Calculated properties

1. KCNS (space group Pbcm): r2SCAN meta-GGA formation energy -0.6 eV/atom; vs measured: formation enthalpy = -200.16 kJ/mol (298 K)
2. SnSiO4 (space group C2), at 4 GPa: DFT-LDA calculated band gap 2.7 eV
3. Pt2Co2GeSi3 (space group Pm): DFT (PBE) formation energy -0.6 eV/atom
4. PdPt2Fe (space group Pmmm, #47): DFT (PBEsol) formation energy -0.1 eV/atom
5. Sn4Cu3Au4Pd (space group C2/m, #12): DFT-LDA lowest optical phonon at the zone centre (negative if imaginary) 17.92 cm⁻¹
6. B2 RhFe: optB88-vdW net magnetic moment 2.1 μB/atom; vs measured: saturation moment per atom = 1.85 μB (CsCl-type, polycrystal, 52.0 at.% Rh; high-temperature ferromagnetic phase, extrapolated to 0 K, magnetization)
7. rhombohedral Al4C3 (space group R-3m), -3% biaxial strain in the (0001) plane: DFT (PBE) volume 11 Å³/atom; vs measured: unstrained Al4C3 (R-3m): volume = 11.42 Å³/atom (diffraction)
8. ZrHfO4 (space group Cmmm, #65), +3% uniaxial strain along [100]: DFT (PBEsol) longest distance from Hf to its first shell of neighbours 2.131 Å, mean transverse strain -0.378 %